Computed values

compound, symmetry, functional, formation energy [eV per atom], experiment
BiHgSe, P-3m1, r2SCAN+rVV10, -0.1, -
Bi2FeTa3O12, Pc, r2SCANh, -2.5, -
InSe, Pbca, r2SCAN+rVV10, -0.6, InSe (phase not stated): formation enthalpy -28 kcal/mol (298 K)
PtSnS4, R-3m, r2SCAN+rVV10, -0.5, -
RaAu, Cmcm, r2SCAN, -0.7, -
Ta8MoGa2Sn, C2/c, r2SCAN, -0.1, -
MnSi3C2N2, P-4m2, r2SCAN, -0.6, -
ordered Ge0.25Si0.75, P-4m2, r2SCAN+rVV10, 0.0, -
RbAuZn, P-3m1, r2SCAN, -0.2, -
Rb2FeTiO4, I-4, r2SCAN+U, -2.3, -
Ca2Nb2O6F, I4122, r2SCAN, -3.2, -
LiZnGeTaN4, I-4, r2SCAN, -0.7, -
Cs2BiSb, P21/c, r2SCAN, -0.6, -
SeS (selenium monosulfide), P3221, vdW-DF-cx, 0.1, -
CuAsTe, Pnma, r2SCAN, -0.1, -
TmAgGeTe3, P3m1, r2SCAN+rVV10, -0.7, -
Zr3Al2, P42/mnm, r2SCAN, -0.4, "formation enthalpy -245 kJ/mol (tetragonal Al2Zr3 type (tP20), 298 K, solution calorimetry in liquid Al)"
GeC3Cl, R32, r2SCAN, -0.3, -
delafossite LaCuO2, -, r2SCAN, -2.5, -
K2NiF6, Fm-3m, r2SCAN, -2.5, "formation enthalpy -1963 kJ/mol (at 298 K, by solution calorimetry)"
Cu3Zn2Ga, P2/c, r2SCAN, -0.1, -
ordered Hf0.5Ti0.5O2, Cmmm, HSE06, -3.4, "HfTiO4 (orthorhombic alpha-PbO2 type, disordered, Pbcn): formation enthalpy -2034 kJ/mol (powder, 298 K, oxide-melt solution calorimetry with tabulated oxide enthalpies)"
LiSr2As, R3m, r2SCAN+rVV10, -0.9, -
Rh3Cu2Al5, R-3m, r2SCAN, -0.8, -